Calculated properties

Task: estimate the MACE-MPA-0 (machine-learned potential) result for Ca8ZnCdO10 [R-3m, no. 166].
Answer: formation energy per atom -2.73 eV per atom

Q: What does DFT-PBE give for TaOTe [Pmn2_1, no. 31] (remark: doubtful: it includes the strain energy of another functional's geometry)?
A: The formation energy per atom is -1.14 eV per atom.

Task: estimate the WC result for MgO [F-43m].
Answer: polycrystalline shear modulus in the Voigt-Reuss-Hill approximation 41.22 GPa, E_Hill 110.2 GPa, elastic stiffness coefficient c11 133.7 GPa, elastic stiffness coefficient c12 101.6 GPa and elastic stiffness coefficient c44 76.00 GPa
In the lab, MgO (Fm-3m) shows a shear modulus of 131 GPa and a Young's modulus of 332 GPa (polycrystal).

Q: What does PET-MAD-S 1.6 (machine-learned potential) give for RhPtAl2 [P4/mmm, no. 123] (remark: without LO-TO splitting)?
A: The ω_max(Γ) is 395 cm-1.

Task: estimate the DFT-PBE result for ordered Cd0.5Zn0.5Te [P3m1, no. 156] ((0001)-plane biaxial strain: -0.8%).
Answer: mean atomic volume 32.4 Å³ per atom

Task: estimate the PET-OMat-S (machine-learned potential) result for CdGe4S5 [I4/mmm, no. 139].
Answer: formation energy per atom -0.27 eV per atom

Task: estimate the DFT-r2SCAN result for Cu2PbO2 [C2/c, no. 15].
Answer: mean atomic volume 15.1 Å³ per atom
When it is measured, the volume is 15.08 Å³/atom (diffraction).

Task: estimate the revPBE+D3(BJ) result for AuCuSn2 [P-3m1, no. 164] (+0.75% [1-100] uniaxial strain).
Answer: calculated energy band gap 0.00 eV

Q: What does PET-OMat-S (machine-learned potential) give for Pb2ZrSnO6 [P4/mmm] (at 2.5 GPa)?
A: The mean atomic volume is 14.1 Å³ per atom.

Task: estimate the MACE-MPA-0 (machine-learned potential) result for a two-dimensional crystal of Nb2CO2 (under an in-plane biaxial strain of -1%).
Answer: energy difference ΔE with respect to the unstrained lattice 3.368 meV per atom and avg. in-plane σ2D (tension > 0) -3.174 N/m

Q: What does DFT-PBE give for HfTiSi2O8 [I-4m2, no. 119] (under biaxial strain of +2.4% in the (001) plane, other dimensions fixed) (remark: doubtful)?
A: The energy difference ΔE with respect to the unstrained lattice is 14.31 meV per atom.

Task: estimate the optB88-vdW result for Hf2Nb3CN4 [Cm, no. 8] (+1.5% [001]/[010] shear strain).
Answer: mean density of states in a window of roughly ±0.2 eV centred on EF 0.368 states/eV per atom

Task: estimate the PET-OMat-S (machine-learned potential) result for Ag2PdO2 [Immm].
Answer: mean atomic volume 14.3 Å³ per atom
In experiments on Ag2PdO2 (Immm), the volume is 13.56 Å³/atom (diffraction).

Task: estimate the PBE+U result for Sc2Cr2O7 [I41/amd].
Answer: formation energy per atom -2.84 eV per atom

Q: What does GFN1-xTB (tight binding) give for beta-Si3N4 [P63/m] (started as P63/m)?
A: The calculated energy band gap is 4.86 eV.
Measurements on Si3N4 (amorphous) find a band gap of 5.0 eV (298 K).

Q: What does DFT-PBE give for WPdSi [I4mm, no. 107]?
A: The mass per unit volume is 12.16 g/cm³, the mean nearest-neighbor separation is 2.566 Å, the a-axis length is 2.932 Å, the c is 10.11 Å and the ⟨dNN⟩ (Pd site, 10-fold coordination) is 2.757 Å.

Task: estimate the DFT-PBE result for CuPt-ordered GaAlAs2 [R3m] (+2% biaxial strain in the (0001) plane, other dimensions held).
Answer: calculated smallest direct gap 0.322 eV

Q: What does DFT (LDA) give for SrHfCu10 [P6/mmm, no. 191] ((10-10)-plane biaxial strain: -0.75%)?
A: The mean atomic volume is 13.4 Å³ per atom.

Q: What does DFT-r2SCAN give for ordered Sn0.125Si0.875 [P-43m, no. 215] (+0.5% [110] uniaxial strain)?
A: The mass per unit volume is 3.009 g/cm³, the mean nearest-neighbor separation is 2.399 Å, the smallest first-neighbour distance of silicon is 2.380 Å and the largest Si–ligand distance in the first coordination shell is 2.532 Å.

Q: What does SevenNet-l3i5+D3(BJ) (machine-learned potential) give for HfZrSi2N4O2 [P1]?
A: The polycrystalline shear modulus in the Voigt-Reuss-Hill approximation is 54.15 GPa and the E_Hill is 137.6 GPa.

Task: estimate the MACE-MPA-0 (machine-learned potential) result for TiIrO4 [Cmmm, no. 65] (-2% [001] uniaxial strain).
Answer: energy difference ΔE with respect to the unstrained lattice 3.006 meV per atom and σ_uniaxial (tensile > 0) -4.122 GPa

Q: What does DFT-PBEsol give for Ba2TiPbO6 [Fm-3m, no. 225]?
A: The calculated smallest direct gap is 1.576 eV.

Task: estimate the SevenNet-l3i5 (machine-learned potential) result for CoPd3 [P4/mmm, no. 123] (under 16 GPa).
Answer: mean atomic volume 13.2 Å³ per atom

Q: What does RPBE give for TiAl [P4/nmm] (+2% uniaxial strain along [110])?
A: The mean density of states in a window of roughly ±0.2 eV centred on EF is 0.991 states/eV per atom and the σ_uniaxial (tensile > 0) is 1.430 GPa.

Task: estimate the DFT-r2SCAN result for hexagonal NiTe.
Answer: mass per unit volume 8.473 g/cm³, mean nearest-neighbor separation 2.653 Å, a-axis length 3.990 Å, c 5.297 Å and ⟨dNN⟩ (Te site, 6-fold coordination) 2.657 Å
Experimentally, it has a density of 8.37 g/cm³ (NiAs type, X-ray density, X-ray powder diffraction) and a = 3.96, c = 5.35 Å (NiAs type).

Task: estimate the PET-MAD-S 1.6 (machine-learned potential) result for CaCdSn2 [Amm2, no. 38].
Answer: lowest zone-center optical phonon frequency (negative if imaginary) 14.83 cm-1

Task: estimate the DFT-r2SCAN result for PtBi4 [P4/nbm, no. 125] (+5.4% [110]/[001] shear strain) (remark: doubtful).
Answer: Fermi-level density of states 0.438 states/eV per atom

Q: What does DFT (LDA) give for Ca2TaO4 [Cmce, no. 64]?
A: The mean atomic volume is 12.6 Å³ per atom.

Q: What does PBE+D3 give for CsCl-type LiPb?
A: The elastic stiffness coefficient c44 is 17.17 GPa, the Poisson's ratio νH in the Hill approximation is 0.319, the longitudinal acoustic velocity (polycrystalline average) is 2.645 km/s, the polycrystalline shear wave velocity is 1.364 km/s and the Debye temperature from elastic constants is 162.8 K.

Task: estimate the SevenNet-0 (machine-learned potential) result for VPtNi [C2/c, no. 15] (remark: without LO-TO splitting).
Answer: ω_max(Γ) 245 cm-1

Task: estimate the DFT-PBE result for BaReH9 [P6_3/mmc, no. 194] (cell parameters taken from SrReH9).
Answer: calculated energy band gap 3.64 eV

Task: estimate the PET-OMAD-S (machine-learned potential) result for Bi2Sb2P3Br3 [Cm, no. 8].
Answer: mean atomic volume 28.9 Å³ per atom